DFT results

| Crystal | Symmetry | System | Method | Remark | Result | expt. |
|---|---|---|---|---|---|---|
| CsCu3S2 | P-3m1 | -3% uniaxial strain along [1-100] | GGA-PBE | - | lattice parameter a 5.312 Å; c-axis lattice parameter 6.821 Å; volumetric mass density 3.783 g/cm³; average nearest-neighbor distance ⟨dNN⟩ 2.417 Å; distance from cesium to the closest atom in its first coordination shell 3.611 Å; longest Cs–neighbour distance in the first coordination sphere 3.634 Å | - |
| Cu2InScO4 | P2/m, #10 | - | LDA | doubtful | mh* (harmonic average over directions) 3.416 m_0 | - |
| mercurous bromide | I4/mmm, #139 | - | HSE06@PBE | - | calculated Eg 2.70 eV | - |
| PbZnSeTe | P3m1 | - | GGA-PBEsol | - | mh* (harmonic average over directions) 0.486 m_0 | - |
| YSc5In2N8 | R3m, #160 | uniaxial [11-20] strain of +4.5%, laterally clamped | r²SCAN | - | calculated smallest valence-to-conduction band gap at the same k-point 1.692 eV | - |
| ordered PbHf0.5Ti0.5O3 | R3m, #160 | +0.5% equibiaxial strain in (11-20) | GGA-PBEsol | - | calculated smallest valence-to-conduction band gap at the same k-point 2.692 eV | - |
| Sr2LuMn3O7 | Pmmm, #47 | - | PBE+U | - | lattice parameter a 3.788 Å; cell parameter along the b axis 4.003 Å; c-axis lattice parameter 11.67 Å | - |
| Pb2TiSiO6 | Fm-3m, #225 | - | MACE-MPA-0 (machine-learned potential) | - | volume per atom 11.6 Å3/atom | - |
| ordered Si0.5Ge0.5 | Ama2, #40 | sheared by +4.5% between the [001] and [010] axes | Tersoff (force field) | without LO-TO splitting | top zone-centre optical mode 505 cm^-1 | Si0.5Ge0.5 (diamond-type random alloy, Fd-3m): highest zone-centre phonon 490 cm⁻¹ (film, 300 K, Raman scattering) |
| Ga2AlAs3 | P3m1, #156 | -2.25% equibiaxial strain in (0001) | LDA (VWN) | - | mh* (harmonic average over directions) 0.120 m_0 | - |
| Ti6NbN7 | R-3m, #166 | under 6 GPa | GFN1-xTB (tight binding) | - | volume per atom 8.3 Å3/atom | - |
| NbW2Mo3 | Cmm2, #35 | -3% equibiaxial strain in (010) | r²SCAN | - | volume per atom 15.6 Å3/atom | - |
| Cu6RuPdN2 | P4/mmm, #123 | - | LDA | - | average DOS within approximately ±0.2 eV of the Fermi level 0.565 states/eV per atom; spin polarisation near the Fermi level -53.07 %; highest spin magnetic moment among all atomic sites 1.136 μB | - |
| ZrHf5C6 | C2/m, #12 | - | PW91 | - | volume per atom 12.7 Å3/atom | - |
| ordered Hf0.5Zr0.5O2 | P21, #4 | -1.2% equibiaxial strain in (001) | GGA-PBEsol | - | longest Hf–neighbour distance in the first coordination sphere 2.214 Å; strain perpendicular to the (001) plane 0.860 % | - |
| C40 VSi2 | P6422 | - | r²SCAN | - | average DOS within approximately ±0.2 eV of the Fermi level 0.542 states/eV per atom; VRH shear modulus G 162.8 GPa; isotropic Young's modulus in the Voigt–Reuss–Hill (VRH) scheme 379.5 GPa; E − E(P6222) 0.00 meV atom⁻¹; ν_VRH 0.165; speed of sound (longitudinal, polycrystalline) 9.249 km s⁻¹ | shear modulus 147.9 GPa (single crystal, Hill average of measured single-crystal elastic constants), Young's modulus 342.6 GPa (single crystal, Hill average of measured single-crystal elastic constants), Poisson's ratio 0.158 (single crystal, Hill average of measured single-crystal elastic constants), longitudinal speed of sound 8.76 km/s (by ultrasonic measurement) |